First-principles data

Within DFT-HSE06, FeB-type TiSi (+1% (001) biaxial strain) is found to have a density of states within about 0.2 eV of the Fermi level of 0.184 states/eV per atom. Within DFT-r2SCAN, delafossite CuCoO2 is found to have a volume of 10 Å³/atom. Experiment gives CuCoO2 (R-3m) a volume of 10.05 Å³/atom (diffraction). W2MoS6 [Cm, monoclinic] (+2.4% (001) biaxial strain) was studied in r2SCAN+D3(BJ) (remark: without LO-TO splitting), where its highest zone-center phonon equals 450 cm-1. SrMgCdAs2O8 [R3, rhombohedral] was studied in DFT-PBEsol, where its electron effective mass equals 0.34 m_e. LiSr2AgP2 [P-6m2] was studied in DFT-PBEsol, where its hole mass (harmonic mean over directions) equals 0.139 m_e, its shear modulus (Hill average) equals 39.83 GPa, its Young's modulus (Hill average) equals 96.66 GPa, its elastic constant C11 equals 130.1 GPa and its elastic constant C12 equals 36.88 GPa. Within DFT-PBEsol, VAu [P21/m, monoclinic] is found to have a volume of 15 Å³/atom. Within DFT-r2SCAN, Pt2AgAu [P2/m, monoclinic] is found to have a shortest distance from Ag to its first shell of neighbours of 2.803 Å and a longest distance from Ag to its first shell of neighbours of 2.878 Å. SrZrSeO6 [P312, trigonal] was studied in DFT-r2SCAN, where its formation energy equals -2.3 eV/atom. HgZnPb2As4 [I-4, tetragonal] was studied in AM05 (remark: doubtful: it includes the strain energy of another functional's geometry), where its formation energy equals 0.1 eV/atom. Within DFT-PBEsol, LiAgGa2Te4 [I-4] (+1.2% uniaxial strain along [110]) is found to have a volume of 30 Å³/atom. 3R-WS2 [R3m] (+1.2% uniaxial strain along [1-100]) was studied in rev-vdW-DF2 (remark: doubtful: the differences between the cells may be largely numerical noise or rounding), where its lattice thermal conductivity along the c axis at 300 K equals 2.945 W/(m K). When unstrained WS2 (P63/mmc) is measured, the thermal conductivity is 1.7 W/(m K) (along c, 295 K). Within DFT-PBEsol, TaBiO5 [P4/n, tetragonal] (remark: doubtful: two programs disagree under PBEsol) is found to have a static dielectric constant of 79.